First-principles data

Compound	Space group	System	Functional	Remark	Result	expt.
SnZnLi2Se4	I-4, no. 82	+2% biaxial strain in (001), no Poisson relaxation	PBE	-	mean distance to the nearest neighbour 2.545 Å; shortest distance from Sn to its first shell of neighbours 2.586 Å; longest distance from Sn to its first shell of neighbours 2.586 Å	-
Hg6S5Se	P3m1, no. 156	-	TASK	-	calculated band gap 0.29 eV	-
Pb3S2Se	P-3m1, no. 164	under biaxial strain of -1% in the (0001) plane	HSE06	-	calculated band gap 0.54 eV	-
NaH	Fm-3m	-	PBE+D3(BJ)	-	volume 13.1 Å³/atom	volume 14.53 Å³/atom (diffraction)
Ru2ThGe2	I4/mmm, no. 139	-	r²SCAN	-	lattice constant a 4.287 Å; lattice constant c 9.920 Å; density 10.56 g/cm³; mean distance to the nearest neighbour 2.611 Å; shortest distance from Ge to its first shell of neighbours 2.444 Å; longest distance from Ge to its first shell of neighbours 2.611 Å	-
MgGaAlO4	R3m, no. 160	-	r²SCAN	-	formation energy -2.66 eV/atom	-
Co3Ti3Ge2Si	P-6, no. 174	-	PBEsol	doubtful: it includes the strain energy of another functional's geometry	formation energy -0.72 eV/atom	-
ordered In0.5Al0.5P0.5As0.5	R3m, no. 160	under biaxial strain of +1% in the (10-10) plane	GFN1-xTB (tight binding)	-	volume 23.8 Å³/atom	-
Bh PtCo	P-6m2, no. 187	8 GPa	LAK	-	net magnetic moment 1.19 μB/atom	PtCo (P4/mmm) at ambient pressure: saturation moment per atom 1.2 μB (magnetization)
InBAl2As4	Pm, no. 6	-	GLLB-SC	-	calculated smallest direct gap 1.050 eV	-
Co2Sc	Fd-3m, no. 227	-	PBE	-	density of states within about 0.2 eV of the Fermi level 1.120 states/eV per atom; spin polarisation near the Fermi level -50.10 %; largest spin moment on one atom 1.126 μB	-
Pb6S3Se2Te	P2/m, no. 10	[100] axis strained uniaxially by -3%	PET-OMat-S (machine-learned potential)	-	volume 29.2 Å³/atom	-